Computed values

Sb₃S₂Cl₅ (space group I4̄3m, #217) by HSE06 => theoretical band gap E_g 2.60 eV
Tl3SnF5 (space group Cmcm) by HSE06 => theoretical band gap E_g 3.52 eV
ordered Cs₀.₇₅Li₀.₂₅Sn (space group P4̄m2, #115), start: r²SCAN by GW (G0W0 from r²SCAN) => theoretical band gap E_g 1.02 eV
ZnTaO₃F (space group Pc, #7) by G0W0 with spin-orbit coupling => theoretical band gap E_g 6.08 eV
lithium orthothiophosphate (space group Cmc2₁, #36) by r²SCAN+rVV10 => theoretical band gap E_g 3.04 eV
Mg₂BN₂Br (space group C2/m, #12) by HSE06 => theoretical band gap E_g 3.82 eV
EuGa₂ (space group I4₁/amd, #141) by PBE => theoretical band gap E_g 0.00 eV
HfIrPt₂ (space group R3̄m, #166) by r²SCAN => theoretical band gap E_g 0.00 eV
AuS2I (space group C2/m) by r²SCAN+rVV10 => theoretical band gap E_g 0.27 eV
K3P (space group P63/mmc) by DD-RSH-CAM => theoretical band gap E_g 1.24 eV
lithia (space group P4/nmm, #129) by HSE06 => theoretical band gap E_g 6.79 eV [experimental value: Li2O (Fm-3m): band gap = 8.0 eV]
Li7N2Cl (space group Cmcm) by r²SCAN => theoretical band gap E_g 1.72 eV
Li3EuBi2 (space group P-3m1) by HSE06 => theoretical band gap E_g 0.00 eV
Sr₃Sc₂O₅Cl₂ (space group I4/mmm, #139) by HSE06 => theoretical band gap E_g 5.80 eV
PdCl2 (space group C2/m) by HSE06 with spin-orbit coupling => theoretical band gap E_g 2.23 eV
ThUCd₆ (space group P6̄m2, #187) by PBE => theoretical band gap E_g 0.00 eV
CsRbCd₂I₆ (space group P6₃/mmc, #194) by HSE06 => theoretical band gap E_g 1.94 eV
W₂O₃I₄ (space group C2/m, #12) by HSE06+D3 => theoretical band gap E_g 0.34 eV
silver tantalate (space group Cmcm, #63) by HSE06 => theoretical band gap E_g 3.74 eV
Ge2TeI2 (space group R-3m) by HSE06 => theoretical band gap E_g 1.64 eV
Ca₃BiN (space group P6₃/mmc, #194), spin-paired calculation by PBE => theoretical band gap E_g 0.27 eV
thallium chloroplatinate (space group Fm3̄m, #225) by HSE06 => theoretical band gap E_g 2.76 eV
Sr₂NiTeO₆ (space group P2₁/c, #14) by HSE06 => theoretical band gap E_g 3.73 eV [experimental value: Sr2NiTeO6 (C2/m): band gap = 3.97 eV (powder, diffuse reflectance)]
Au2P3 (space group C2/m) by HSE06 => theoretical band gap E_g 0.00 eV
LuOCl (space group R-3m) by DD-r²SCANH with spin-orbit coupling => theoretical band gap E_g 7.35 eV
lithium metaphosphate (space group C2/c, #15) by HSE06 => theoretical band gap E_g 7.84 eV
Ti5Sn2S12 (space group C2/m) by HSE06 => theoretical band gap E_g 0.86 eV
Rb₃Au₃Sb₂ (space group R3̄m, #166) by DD-r²SCANH with spin-orbit coupling => theoretical band gap E_g 1.71 eV
EuAu₂In (space group Cmcm, #63) by PBE => theoretical band gap E_g 0.00 eV
Li₂SnTeO₆ (space group Pnn2, #34) by DD-r²SCANH with spin-orbit coupling => theoretical band gap E_g 5.69 eV [experimental value: band gap = 4.0 eV]
Ra2AcBiO6 (space group C2/m) by HSE06 => theoretical band gap E_g 3.35 eV
NbI₃F₂ (space group P2₁/m, #11) by HSE06 => theoretical band gap E_g 1.53 eV